Computed values

Ta4Ti5 (#139) was studied in hybrid DFT (HSE06), where its calculated band-gap energy equals 0.00 eV. TaCo2 (#227) ((001)-plane biaxial strain: +1.5%, cell clamped out of plane) was studied in EAM (force field), where its energy difference ΔE with respect to the unstrained lattice equals 7.445 meV per atom and its average in-plane stress (tensile positive) equals 5.909 GPa. HfZrTi2As2 (#65) was studied in MACE-MPA-0 (machine-learned potential), where its volume equals 17.3 Å³ per atom. As measured, YOF (R-3m) has a band gap of 7.2 eV (powder). Within DD-r²SCANH, trigonal yttrium oxide fluoride is found to have a calculated direct band gap of 7.993 eV. Within HSE06+D3, discandium trisulfide (#166) is found to have a strong optical absorption onset E_onset at 10 μm⁻¹ of 3.501 eV, a reflectivity R(λ = 589 nm) of 19.71 %, a RI at 589 nm of 2.596, an extinction coefficient at 589 nm of 0.000, a RI at 193 nm of 1.996 and an extinction coefficient at 193 nm of 1.609. Within DFT (PBEsol), GaBPAs (#160) is found to have an enthalpy of formation of -0.11 eV/atom. Within DFT (r2SCAN), TiNb3CN3 (#156) (+0.8% equibiaxial strain in (0001)) is found to have a strain perpendicular to the (0001) plane of -0.980 %. Within DFT (PBEsol), Nb4O5 (#87) is found to have an enthalpy of formation of -2.09 eV/atom.